Simulation summary

## monoclinic Hg₂Be₃Se₃Te₂ [Cm, #8]
MACE-MPA-0 (machine-learned potential) results
remark: without LO-TO splitting
highest-frequency Γ mode without LO–TO splitting: 501 cm-1

## tetragonal UFe₂Si₂ [I4/mmm, #139], +2.25% biaxial strain in the (001) plane, other dimensions held
PBEsol results
remark: without LO-TO splitting
highest-frequency Γ mode without LO–TO splitting: 452 cm-1

## tetragonal RuPb₂ [P4/mmm, #123]
LDA results
remark: without LO-TO splitting
highest-frequency Γ mode without LO–TO splitting: 146 cm-1

## triclinic C₁₀H₂₄Cu₂N₄O₈ [P-1, #2]
r²SCAN+D3(BJ) results
remark: not the ground state; without LO-TO splitting
highest-frequency Γ mode without LO–TO splitting: 3177 cm-1

## SiSn [P63mc], +1% biaxial strain in the (0001) plane
PET-OMAD-S (machine-learned potential) results
remark: without LO-TO splitting
highest-frequency Γ mode without LO–TO splitting: 333 cm-1

## orthorhombic Au₂GeTe₃ [Imm2, #44]
PET-OMat-S (machine-learned potential) results
remark: without LO-TO splitting
highest-frequency Γ mode without LO–TO splitting: 187 cm-1

## PaRu2In [Fm-3m], +1.6% biaxial strain in the (001) plane, other dimensions held
PET-MAD-S 1.6 (machine-learned potential) results
remark: without LO-TO splitting
highest-frequency Γ mode without LO–TO splitting: 157 cm-1

## rhombohedral Li₂RuBr₆ [R-3, #148]
rev-vdW-DF2 results
remark: without LO-TO splitting
highest-frequency Γ mode without LO–TO splitting: 280 cm-1

## orthorhombic Sb₂Ga₃As₅ [Imm2, #44]
PET-OMat-S+D3(BJ) (machine-learned potential) results
remark: without LO-TO splitting
highest-frequency Γ mode without LO–TO splitting: 270 cm-1

## beta-indium(II) selenide [P6₃/mmc, #194], at 0.5 GPa
HSE06+D3 results
remark: without LO-TO splitting
highest-frequency Γ mode without LO–TO splitting: 233 cm-1
experiment: InSe (P63/mmc) at ambient pressure: highest zone-centre phonon = 227 cm⁻¹ (micro-Raman at room temperature)

## W2Mo2CrN5 [P3m1]
PET-OMat-S (machine-learned potential) results
remark: without LO-TO splitting
highest-frequency Γ mode without LO–TO splitting: 547 cm-1

## GaAlAs2 [Pmc21]
PBEsol results
remark: without LO-TO splitting
highest-frequency Γ mode without LO–TO splitting: 360 cm-1